Calculated properties

When ordered W0.5Mo0.5O3 in Pmm2 (+1% biaxial strain in the (010) plane) is calculated with PBE, the lattice constant a is 3.829 Å, the lattice constant b is 7.508 Å, the lattice constant c is 4.081 Å, the density is 5.319 g/cm³, the mean distance to the nearest neighbour is 1.827 Å and the shortest distance from Mo to its first shell of neighbours is 1.715 Å. We ran r2SCAN on antiperovskite CInSc3 in Pm-3m (remark: doubtful) and found that its density of states within about 0.2 eV of the Fermi level is 0.105 states/eV per atom. When Se in P3121 (-0.75% biaxial strain in the (0001) plane) is calculated with PBE+D3(BJ), the strain normal to the (0001) plane is 0.414 %. When Al3GaIn2N6 in P31m (+2.4% uniaxial strain along [0001]) is calculated with r2SCAN, the hole mass (harmonic mean over directions) is 0.483 m_e. When F2OSb2Sr2Ti2 in I4/mmm is calculated with BLYP, the density of states within about 0.2 eV of the Fermi level is 0.458 states/eV per atom. When NaFeGaF6 in P321 is calculated with PBE+U, the lattice constant a is 9.014 Å and the lattice constant c is 4.915 Å. We ran LAK on Ni2OS in P-6m2 (at 10 GPa) and found that its calculated band gap is 0.00 eV. When a sheet of SeSn is calculated with HSE06, the calculated band gap is 1.19 eV. We ran PBE on ordered Ta0.5Nb0.5P in C2 (remark: doubtful: it includes the strain energy of another functional's geometry) and found that its energy of formation is -1.00 eV/atom. We ran PBEsol+U on O2Ti in P3221 (+1.6% uniaxial strain along [1-100]) and found that its calculated smallest direct gap is 3.908 eV. Measurements on unstrained O2Ti (anatase, I41/amd) find a smallest direct gap of 3.5 eV. We ran PET-MAD-S 1.6 (machine-learned potential) on Al5As5In2P2 in R3m and found that its elastic constant C44 is 32.32 GPa, its Poisson's ratio (Hill average) is 0.269, its Vickers hardness (empirical estimate) is 5.520 GPa, its longitudinal speed of sound in a polycrystal is 5.369 km/s, its transverse speed of sound in a polycrystal is 3.019 km/s and its elastic Debye temperature is 348.2 K. We ran PBEsol on HfN2Ru in P-6m2 and found that its density of states within about 0.2 eV of the Fermi level is 0.665 states/eV per atom. When ZnAl2O4 spinel in Fd-3m is calculated with PBEsol, the volume is 9.5 Å³/atom. Measurements on it find a volume of 9.44 Å³/atom (diffraction). When Ni6O16Sr4Te in Fmm2 is calculated with PBE+U, the largest spin moment on one atom is 2.040 μB. We ran r2SCAN on L12 Fe3Pt in Pm-3m (at 9 GPa) and found that its density of states within about 0.2 eV of the Fermi level is 0.964 states/eV per atom, its spin polarisation near the Fermi level is -68.89 % and its largest spin moment on one atom is 2.982 μB. In the lab, Fe3Pt (Cu3Au type, Pm-3m) at ambient pressure shows an ordered moment of 2.7 μB (for Fe, 4.2 K, atomically ordered). We ran PBE+D3(BJ) on MoSe8TaW2 in Pmm2 (+2% biaxial strain in the (010) plane, other dimensions held) (remark: doubtful) and found that its density of states within about 0.4 eV of the Fermi level is 0.252 states/eV per atom.